DFT results

## monoclinic ordered GeSe₀.₅Te₀.₅ (Cm, No. 8), Sb on the Te site (Sb_{Te}), 11.1% Sb
GGA-PBEsol results
remark: doubtful: the k-mesh, or the interpolation on it, may be too coarse
unit-cell parameter a: 7.170 Å
b lattice parameter: 4.014 Å
c-axis lattice parameter: 6.968 Å
per-atom volume change ΔV/V_0: -0.682 %

## rhombohedral AlNi (R3̄m, No. 166), Fe on the Ni site (Fe_{Ni}), under +1.6% of biaxial strain in the (0001) plane ({111} on the underlying cubic axes), 1 in 16
GGA-PBEsol results
remark: doubtful: it includes the strain energy of another functional's geometry
substitution energy E_sub: 0.73 eV

## monoclinic SnMo₂WTe₈ (Pm, No. 6), Sb on the Te site (Sb_{Te}) (site 8 of 8), 1 in 16
vdW-DF-C09 results
remark: doubtful: it includes the strain energy of another functional's geometry
substitution energy E_sub: 0.56 eV

## rhombohedral IrCuO₃ (R3̄c, No. 167)
GGA-PBE results
theoretical density: 9.403 g/cm^3
average nearest-neighbour interatomic distance: 1.918 Å
unit-cell parameter a: 5.180 Å
c-axis lattice parameter: 13.85 Å
average bond length from Ir to its 6 closest atoms: 2.013 Å

## tetragonal CuLaOS (P4/nmm, No. 129), Te on the S site (Te_{S}), 1 in 8
GGA-PBE results
substitution energy E_sub: 0.85 eV

## tetragonal GaLiO₂(001) surface (P4₁2₁2, No. 92), 4.8 Å film
GGA-PBEsol results
γ_surf: 1.44 J m-2

## cubic ordered Ta₀.₂₅Nb₀.₇₅(110) surface (Fm3̄m, No. 225), 7.0 Å film
GGA-PBE results
γ_surf: 2.17 J m-2

## tetragonal NbFeBa₂O₆ (P4/mmm, No. 123), neutral O vacancy (V_{O}) (next to 1 Fe and 1 Nb), 30-atom cell
GGA-PBEsol results
remark: not the ground state
average outward displacement of the defect's nearest neighbors: 0.000 Å
maximum host-atom displacement: 0.162 Å

## cubic NaO₃Br (P2₁3, No. 198)
PBE+D4 results
electron effective mass: 2.22 m0

## orthorhombic NbTi₂HfO₈ (C222, No. 21)
SevenNet-0 (machine-learned potential) results
G_H: 30.17 GPa
Hill Young's modulus E_H: 85.24 GPa
highest Γ-point phonon frequency of the simulation cell: 734.0 cm-1
ΔH_mix relative to HfTi₃O₈ (C222) and HfNb₃O₈ (C222): -4.020 meV atom⁻¹

## orthorhombic ordered Ba₀.₅Ca₀.₅ZrO₃(100) surface (Imm2, No. 44), 5.8 Å film
GGA-PBEsol results
IP: 4.97 eV

## δ′-NbN(101̄0) surface (P6₃/mmc, No. 194), 7.7 Å film
LDA results
DOS near E_F (about ±0.2 eV): 0.478 states/eV per atom

## hexagonal ordered Na₀.₅Li₀.₅BaAs (P6̄2m, No. 189), Se on the As site (Se_{As}) (next to 6 Ba and 3 Na), 1 in 12
rev-vdW-DF2 results
remark: doubtful: the moment doesn't fit the electron count, so bands are partly filled on this k-mesh
net spin magnetisation per cell: 0.557 Bohr magnetons
max. atomic spin moment m_s: 0.018 Bohr magnetons

## trigonal Sn₂CuPt(101̄0) surface (P3̄m1, No. 164), 14.2 Å film
LDA results
average nearest-neighbour interatomic distance: 2.607 Å
slab thickness d between the centres of the outermost atoms: 12.77 Å
minimum interatomic distance: 2.550 Å

## TiTaSi4 (Amm2), neutral Si-on-Ti antisite, 30-atom cell, from the pure elements
GGA-PBEsol results
formation energy: 3.75 eV

## MnP-type IrSi
PET-OMat-S (machine-learned potential) results
volume per atom: 14.5 A^3/atom
experiment: volume = 13.99 Å³/atom (diffraction)

## 4H-SnS₂ (P6₃mc, No. 186), free-standing 2D crystal, 2 layers
rSCAN results
electron affinity: 5.28 eV
experiment: SnS2 (P-3m1): electron affinity = 4.16 eV (single crystal, 300 K, slight surface contamination, possible band bending, XPS and IPES)

## monoclinic ordered Al₀.₂₅In₀.₂₅Ga₀.₅Sb₀.₂₅As₀.₇₅ (Pm, No. 6)
PET-MAD-S 1.6 (machine-learned potential) results
G_H: 33.05 GPa
Hill Young's modulus E_H: 83.57 GPa
highest Γ-point phonon frequency of the simulation cell: 347.4 cm-1
ΔH_mix relative to AlInGa₂Sb₄ (Pm) and AlInGa₂As₄ (Pm): 0.945 meV atom⁻¹

## BaSrAu10 (P6/mmm)
GGA-PBE results
computed band gap: 0.00 eV

## 4H-Cu (P63/mmc), (0001) surface, 14.7 Å film
MS2 results
DOS near E_F (about ±0.2 eV): 0.340 states/eV per atom

## corundum-type Ti2O3 (R-3c), (10-11) surface, 4.2 Å film
GGA-PBEsol results
electron affinity: 3.41 eV

## Ba2GeSi, (010) film, about 8 Å thick (on the ordered crystal's own axes), with Pb for the outermost Si
GGA-PBEsol results
average nearest-neighbour interatomic distance: 3.002 Å
distance between the outermost atomic planes: 5.891 Å
distance from a substituted site to the nearest host atom in the film: 2.713 Å

## LiNbO3, (0001) film, about 9 Å thick, with K for the outermost Li
PW91 results
electron affinity: 0.69 eV

## rhombohedral AlY₃O₆ (R3, No. 146), Co on the Al site (Co_{Al}), 1 in 4
LDA results
computed largest eigenvalue gap in the neighborhood of the Fermi level: 1.507 eV
computed gap between the highest occupied and lowest unoccupied levels: 0.000 eV